BiLi7S2 [I41md, no. 109] | PBE | theoretical minimum direct band gap 2.03 eV
SnCu4Mn [F-43m, no. 216] | r2SCAN | crystal density 8.56 g/cm³ | signed distance to the hull of all other phases (positive above) 5 meV atom⁻¹ | E_coh 3.72 eV atom⁻¹ | total density of states (TDOS) at EF 0.15 per eV per atom
Sr3La2Hf3O12 [P1] | HSE06 | theoretical minimum direct band gap 5.40 eV
cubic double perovskite MoMnSr2O6 | HSE06 | net spin moment 0.0 Bohr magnetons per atom
S2Br2 [Aea2, no. 41] | r²SCAN+rVV10 | formation energy from the elements 0.0 eV atom⁻¹
ReCsCl4 [P4/mmm, no. 123] | HSE06 | theoretical minimum direct band gap 2.83 eV
GaO2H [Cm, no. 8] | r2SCAN | volume 8 Å³ per atom; vs measured: GaO2H (Pnma): volume = 8.22 Å³/atom (293 K, diffraction)
MoFeF6 [R-3, no. 148] | r2SCAN | self-consistent r2SCAN magnetic hardness parameter 0.00 | (BH)max upper limit (r2SCAN, self-consistent) 0 kJ/m³ | magnetization μ_0M (r2SCAN) 0.22 T
Ga3Mo3Nb [P-6m2, no. 187] | r²SCAN+rVV10 | crystal density 9.29 g/cm³ | signed distance to the hull of all other phases (positive above) 187 meV atom⁻¹ | E_coh 4.93 eV atom⁻¹ | total density of states (TDOS) at EF 0.59 per eV per atom
WLu2O5 [C2/m, no. 12] | r2SCAN | crystal density 10.03 g/cm³ | signed distance to the hull of all other phases (positive above) 59 meV atom⁻¹ | E_coh 7.07 eV atom⁻¹
ScMnNa2O3F [R3m, no. 160] | r²SCAN+U | μ₀M (noncollinearity allowed) 0.00 T | m_net per magnetic atom (spins free to rotate) 0.00 μ_B
UNCl [P4/nmm] | PBE | formation energy from the elements -1.6 eV atom⁻¹